Calculated properties

With GW (G0W0 from HSE06), we obtain for sodalite-type Ca₄Al₆O₁₃ a calculated widest gap near the Fermi level of 6.894 eV and a calculated gap between filled and empty levels of 6.894 eV.

Calculations on a neutral Y vacancy in Y3CuSiSe7 [P63] (24-atom cell, from the pure elements) with hybrid DFT (HSE06) (remark: doubtful: it includes the strain energy of another functional's geometry) yield a defect formation energy of 8.45 eV.

Experiment gives undoped CdSnP2 (I-42d) a band gap of 1.17 eV. Calculations on substitutional Re on the Cd site (Re_Cd) in CdSnP₂ chalcopyrite (1 of 10 replaced) with DFT (r2SCAN) (remark: doubtful: the moment doesn't fit the electron count, so bands are partly filled on this k-mesh) yield a calculated widest gap near the Fermi level of 0.505 eV and a calculated gap between filled and empty levels of 0.000 eV.

Calculations on Ag4ZnCdAl2Te8 [C2] with DFT (r2SCAN) yield a mean distance from Zn to its 4 nearest neighbours of 2.655 Å and a mean distance from Cd to its 4 nearest neighbours of 2.814 Å.

Calculations on W substituting for Zn in ilmenite-type ZnGeO3 [R-3] (1 in 8) with r2SCAN+D3(BJ) (remark: doubtful: the moment doesn't fit the electron count, so bands are partly filled on this k-mesh) yield a net spin moment of the cell of 2.964 μB and a largest spin moment on one atom of 1.680 μB.

Calculations on a Sc₂Fe₃Cu(101̄0) slab [P6₃/mmc] (t_film = 4.2 Å) with hybrid DFT (HSE06) (remark: doubtful: it includes the strain energy of another functional's geometry) yield a surface energy of 1.51 J/m2.

Calculations on a neutral vacancy on the Se sublattice (V_Se) (site 2 of 3) in Sb₆S₂Se₃Te₄ [P1] (periodic cell with 30 atoms) with M06-2X yield a calculated widest gap near the Fermi level of 2.137 eV and a calculated gap between filled and empty levels of 2.137 eV.

With hybrid DFT (HSE06), we obtain for FePtPdNi [I4̄m2] a density of states within about 0.2 eV of the Fermi level of 0.297 states/eV per atom, a spin polarisation near the Fermi level of -43.49 % and a largest spin moment on one atom of 3.641 μB.

With r2SCAN+rVV10, we obtain for Y₂Ni₂AlGa₃ [Cm] a calculated band gap of 0.00 eV.

With DFT (r2SCAN), we obtain for substitutional Cd on the Cr site (Cd_Cr) in cubic Laves phase TiCr₂ (1 of 16 replaced) a lattice constant a of 6.877 Å, a mean distance from the doped site to its 6 nearest neighbours of 2.574 Å and a change in volume per atom of 2.981 %.

Calculations on WMoSi₂ [P4mm] with DFT (r2SCAN) yield a lattice constant a of 3.176 Å and a lattice constant c of 5.533 Å.

With DFT (PBEsol), we obtain for a (100) thin film of BaPt₂Ga₂ (approximately 9 Å thick, with Sn on the outermost Ga sites) a calculated band gap of 0.00 eV.

With SG4, we obtain for Hf substituting for Sc in ScIrAu2 [P4/mmm] (1 in 8) (remark: doubtful: it includes the strain energy of another functional's geometry) a substitution energy of 0.27 eV.

With DFT (r2SCAN), we obtain for the (100) surface of Ag5Sn [C2/m] (9.5 Å film) (remark: doubtful) a density of states within about 0.2 eV of the Fermi level of 0.339 states/eV per atom.

With hybrid DFT (HSE06), we obtain for substitutional Si on the Al site (Si_Al) in Ca₂AlGeP [P1̄] (1 of 6 replaced) a substitution energy of 1.06 eV.

Calculations on Cu substituting for Sn in LiNbO3-type ZnSnO3 [R3c] (1 in 8) with mBEEF yield a net spin moment of the cell of 1.003 μB and a largest spin moment on one atom of 0.827 μB.

With DFT (PBEsol), we obtain for substitutional Fe on the Zn site (Fe_Zn) in Zr₃Zn₄Se [I4/mcm] (1 of 16 replaced) a density of states within about 0.4 eV of the Fermi level of 0.512 states/eV per atom, a spin polarisation near the Fermi level of -3.24 % and a largest spin moment on one atom of 1.295 μB.

Calculations on Sb substituting for Al (next to 7 Al and 5 Mn) in γ2-Mn5Al8 [R3m] (1 in 16) with DFT (r2SCAN) yield a density of states within about 0.4 eV of the Fermi level of 0.506 states/eV per atom, a spin polarisation near the Fermi level of -23.15 %, a net spin moment of the cell of 29.01 μB and a largest spin moment on one atom of 3.314 μB.

With hybrid DFT (HSE06), we obtain for neutral antisite Mg on the Pt sublattice (Mg_Pt) (site 3 of 5) in Mg₃Pt₁₂Ag [P4/mmm] (periodic cell with 32 atoms) a density of states within about 0.4 eV of the Fermi level of 0.583 states/eV per atom.

With DFT (PBEsol), we obtain for a neutral vacancy on the K sublattice (V_K) in K₂SrNiN₆O₁₂ [Fm3̄] (periodic cell with 44 atoms) a calculated gap between filled and empty levels of 0.000 eV.

Calculations on substitutional vanadium on the Ge site in orthorhombic CaGeO₃ perovskite (1 of 8 replaced) with r2SCAN+rVV10 yield a net spin moment of the cell of 1 μB and a largest spin moment on one atom of 0.832 μB.

Calculations on La₂AsBi [R3̄m] with DFT (r2SCAN) (remark: doubtful: the average over energy may be far from the value at the Fermi level itself, and can even change the other way) yield a density of states within about 0.4 eV of the Fermi level of 0.142 states/eV per atom.

With GAM, we obtain for a neutral vacancy on the N sublattice (V_N) (next to 1 Ge and 3 Si) in Sn₂GeSi₃N₈ [R3m] (periodic cell with 28 atoms) a calculated gap between filled and empty levels of 0.000 eV.

Calculations on Ti₂TaMn₃ [P4/mmm] with DFT (r2SCAN) yield a density of states within about 0.2 eV of the Fermi level of 0.915 states/eV per atom.

With DFT (PBEsol), we obtain for an IrBiO₄(001) slab [P2₁/c] (t_film = 3.7 Å) a surface energy of 0.71 J/m2.

Calculations on Hf2ZrRhAu2Al3 [Amm2] with DFT (PBEsol) yield an energy of formation of -0.75 eV/atom.

Calculations on Cr on a lattice site (Cr_Ge) (site 2 of 2) in 4H-Ge [P6₃/mmc] (1 of 32 replaced) with PBEsol+DMFT yield a largest lasting moment of a d shell in the paramagnet of 3.618 μB and a largest instantaneous moment of a d shell of 3.834 μB.

With PBEsol+DMFT, we obtain for a (101̄0) thin film of Ag₂CrO₂ (around 10 Å in thickness) a largest lasting moment of a d shell in the paramagnet of 2.877 μB and a largest instantaneous moment of a d shell of 3.037 μB.

With optB88-vdW, we obtain for Sr₂Cu₄AlGe₃ [P4̄m2] a density of states within about 0.4 eV of the Fermi level of 0.416 states/eV per atom.

With vdW-DF-cx, we obtain for Sr₃Zn₆Al₃Si₂Ge [C2] a density of states within about 0.4 eV of the Fermi level of 0.232 states/eV per atom.

With DFT (PBEsol), we obtain for substitutional Na on the Zr site (Na_Zr) in Zr₂Ti₂VN₅ [R3̄m] (1 of 8 replaced) (remark: doubtful: the cells may differ in a second way, such as a distortion that only some of them made, so their differences needn't come from the stated change) a density of states within about 0.4 eV of the Fermi level of 0.421 states/eV per atom.

Calculations on a Sr₂La₄Sn₃O₂(101) slab [I4/mmm] (t_film = 4.8 Å) with hybrid DFT (HSE06) yield a calculated smallest direct gap of 0.237 eV.